DFT-r2SCAN predicts that a V_Ag^{0} center in BiAgSBr2 (Cmcm) (30-atom supercell, referenced to the pure elements) (remark: doubtful: it includes the strain energy of another functional's geometry) has a ΔE_f of 0.7 eV. SevenNet-0+D3(BJ) (machine-learned potential) predicts that delta-Zr3Y4O12 has a bulk modulus B of 132 GPa. DFT-r2SCAN predicts that Al4In4AsP5Sb2 (P1) has a formation energy per atom of -0.4 eV per atom. DFT-PBEsol gives SnPd2Sc2 (P4/mbm) a bulk modulus B of 114 GPa. DFT-HSE06 predicts that an Al_Ni center (10-fold site) in Ni4Pd3PtSi8 (Pm) (1 out of 8) has a substitution energy E_sub of 2.2 eV. DFT-HSE06 predicts that SrPd2In (R-3m) (remark: doubtful: it includes the strain energy of another functional's geometry) has a formation energy per atom of -0.8 eV per atom. DFT-PBEsol predicts that the (100) surface of CaMnAsH (P4/nmm) (7.6 Å film) has a vertical distance between the film's topmost and bottommost nuclei of 6.013 Å and a min. internuclear distance of 2.178 Å. BEEF-vdW gives Cu2SiTe3 (Cm) a volume per atom of 27 Å^3/atom. r2SCAN+D3(BJ) gives AsSb2P3 (Cm) a mean bond length at the P site for 3-fold coordination of 2.372 Å and a mean bond length at the Sb site for 3-fold coordination of 2.604 Å. DFT-r2SCAN gives a Hg_Au center in Sn3Ag7Au2 (Amm2) (1 out of 6) (remark: doubtful) an electronic density of states near the Fermi level (within about 0.4 eV) of 0.306 states/eV per atom. DFT-HSE06 gives FeHfScMg (P4mm) an electronic density of states near the Fermi level (within about 0.2 eV) of 0.545 states/eV per atom and a mean Fermi velocity ⟨v_F⟩ of 4.481 10⁵ m/s. Experimentally, SnSSe (alloy, P-3m1) has a band gap of 1.59 eV (nanostructure, diffuse reflectance). DFT-HSE06 predicts that a Sn_Se^{0} center in SnSSe (C2) (supercell of 36 atoms) has a theoretical largest spacing between adjacent energy levels near the Fermi level of 1.750 eV and a theoretical electronic gap between occupied and empty levels of 1.750 eV. DFT-r2SCAN gives a V_As^{0} center (site 3 of 5) in Al6Ga2As5Sb3 (Cm) (supercell of 48 atoms) an average outward relaxation of the first-neighbor shell around the defect of -0.369 Å and a maximum host-atom displacement Δr_max of 1.032 Å. DFT-PBEsol gives a V_Al^{0} center (site 4 of 6) in Al6Ga4P5Sb5 (P1) (supercell of 40 atoms) a theoretical electronic gap between occupied and empty levels of 0.000 eV. DFT-PBEsol predicts that Ga4IrFeY2 (Amm2) (remark: not the ground state) has a volume per atom of 17 Å^3/atom. DFT-HSE06 gives ordered InP0.6As0.4(100) surface (C2) (4.7 Å thick film) (remark: doubtful: it includes the strain energy of another functional's geometry) a specific surface energy of 1.0 J m-2. PET-OMat-S (machine-learned potential) gives AlGaIn2PAs3 (Fmm2) a formation energy per atom of -0.3 eV per atom. r2SCAN+rVV10 predicts that an I_Se center in ordered Cd0.25Hg0.75Se (I-42m) (1 out of 16) (remark: doubtful: it includes the strain energy of another functional's geometry) has a substitution energy E_sub of 0.0 eV. DFT-HSE06 gives GaNiRuMg(110) surface (F-43m) (10.5 Å thick film) a work function of 4.3 eV. DFT-HSE06 predicts that VTi3O8 (Immm) has a maximum spin magnetic moment on a single atom of 0.867 μB. DFT-HSE06 predicts that the (001) surface of LiMgCl2Br (P21/m) (9.0 Å film) has a VBM depth below vacuum of 8.6 eV. DFT-PBEsol predicts that Al2WO6 (P-31m) has a reciprocal of the direction-averaged inverse hole effective mass of 0.804 m_e, a G_VRH of 172.4 GPa, a Young's modulus E in the Hill approximation of 422.8 GPa, a c11 of 460.3 GPa and a c12 of 144.4 GPa. DFT-r2SCAN gives AlPd2Pt (I4/mcm) an electronic density of states near the Fermi level (within about 0.2 eV) of 0.534 states/eV per atom. DFT-HSE06 predicts that PbMg2S3(11-20) surface (P-3m1) (7.6 Å thick film) has a theoretical smallest direct gap of 2.429 eV.